Simulation summary

| crystal | space group | system | method | remark | result | expt. |
|---|---|---|---|---|---|---|
| Ge2As2Te5 | P-3m1 | - | revPBE | doubtful: the k-points may have missed a band edge, or a crossing of bands | computed band gap 0.25 eV | - |
| C1 N1 Nb1 Ta1 | Cm | ordered Cm structure with 62% unlike-atom pairs | r2SCAN | - | density of states within about 0.4 eV of the Fermi level 0.488 states/eV per atom | - |
| Cd2 Cu4 Eu1 In2 | P6_3/mmc | - | PBE+U | - | magnetic moment 0.80 μB/atom | - |
| Al1 As1 Bi1 Sb1 | R3m | - | r2SCAN+SOC | - | computed band gap 0.00 eV | - |
| w-BN | P63mc | - | LDA | - | mean electronic relative permittivity 4.606 | BN (phase not stated): electronic permittivity = 4.5 |
| Ba2 O6 Ti1 Zr1 | P4/mmm | - | MACE-MPA-0 (machine-learned potential) | - | volume 14.3 Å³/atom | - |
| wurtzite ZnO | P63mc | - | PBEsol+D3(BJ) | - | computed band gap 0.61 eV | band gap = 3.4 eV (0 K) |
| Ge1 Mo1 Si3 Zr1 | Amm2 | uniaxial strain ∥ [100]: -0.75% | PBEsol | - | longest distance from Mo to its first shell of neighbours 2.749 Å; mean transverse strain 0.123 % | - |
| cubic Mn3Ga | Fm-3m | - | r2SCAN | not the ground state | density of states within about 0.2 eV of the Fermi level 0.944 states/eV per atom; mean Fermi velocity 3.389 10⁵ m/s; spin polarisation near the Fermi level -60.15 %; largest spin moment on one atom 3.815 μB | Mn3Ga (D0_22, I4/mmm): ordered moment = 3.29 μB (for Mn, 2b site, total magnitude, tilted 21 deg from c-axis, neutron diffraction) |
| MgS (magnesium monosulfide) | P6_3mc | - | WC | - | computed smallest direct gap 3.433 eV | - |
| In4 S1 Se2 Te1 | P3m1 | - | rSCAN | - | computed band gap 0.53 eV | - |
| α-quartz GeO2 | P3221 | - | WC | - | volume 13.3 Å³/atom | volume = 13.54 Å³/atom (298 K, diffraction) |
| As2 Ga5 P3 | R3m | - | LDA | - | formation energy -0.37 eV/atom | - |
| VSnSe4 | - | sheet, -2% uniaxial strain along a shortest lattice vector | PBE | - | magnetic moment 0.03 μB/atom | - |
| Au1 Co1 Na4 O5 | Cmcm | - | PBE+U | - | lattice constant a 9.593 Å; lattice constant b 5.853 Å; lattice constant c 10.59 Å | - |
| cubic zirconium(IV) oxide | - | 2 GPa | PBEsol | - | lowest optical phonon at the zone centre (negative if imaginary) 256.3 cm⁻¹ | - |